Computed values

## Cu4 O9 P2 (Pnma)
DFT-r2SCAN results
magnetic moment: 0.27 μ_B/atom

## Fe2 Mn1 Sn1 (P4/mmm)
DFT-PBEsol results
remark: doubtful
magnetic moment: 0.28 μ_B/atom
experiment: Fe2 Mn1 Sn1 (P63/mmc): saturation moment per atom = 1.468 μB (polycrystal, 10 K)

## Cd3 V1 (Pm-3m), fixed NbCd3 cell
DFT (LDA) results
magnetic moment: 0.00 μ_B/atom

## Co5 Cu2 Ni3 (Amm2)
DFT-PBEsol results
magnetic moment: 1.02 μ_B/atom